{"compound": "ThSiO4", "space_group": "I41/amd", "experiment": "formation enthalpy -2144 kJ/mol (powder, 298 K, oxide melt solution calorimetry)", "method": "revTPSS", "heat of formation [eV per atom]": -3.39}